Within GGA-PBEsol, NbV2MoS6 in R3 (+1% biaxial strain in the (0001) plane) is found to have a (0001) out-of-plane strain of -1.117 %.
GaInP2 in P3m1 was studied in HSE, where its computed VBM–CBM gap equals 1.46 eV. As measured, Ga0.5In0.5P (alloy, F-43m) has a band gap of 1.85 eV (direct).
Within GGA-PBEsol, low cristobalite (silica) (+1.2% (001) biaxial strain) is found to have a (001) out-of-plane strain of 0.505 %.
Within GGA-PBEsol, NbTi2N3 in Immm is found to have an atomic volume of 9.7 Å³ per atom.
Within GFN1-xTB (tight binding), W3NbSe8 in Pmm2 is found to have an atomic volume of 18.5 Å³ per atom.
Within PET-OMat-S (machine-learned potential), CaCu5-type lanthanum pentanickel (-1.6% (0001) biaxial strain) is found to have an atomic volume of 13.9 Å³ per atom. Experimentally, unstrained LaNi5 (P6/mmm) has a volume of 14.42 Å³/atom (diffraction).
indium oxide in Pbcn ((001)-plane biaxial strain: +1.5%, cell clamped out of plane) was studied in r²SCAN (remark: doubtful), where its hole effective mass (harmonic mean over directions) equals 2.256 m0.
Within r²SCAN, strontium titanate in P4mm (+1.6% (001) biaxial strain) is found to have an electron effective mass of 0.63 m0. In the lab, SrTiO3 (Pm-3m) shows an electron mass of 1.5 mₑ (a cyclotron mass, at a low temperature, by quantum oscillations, on electron-doped single crystals).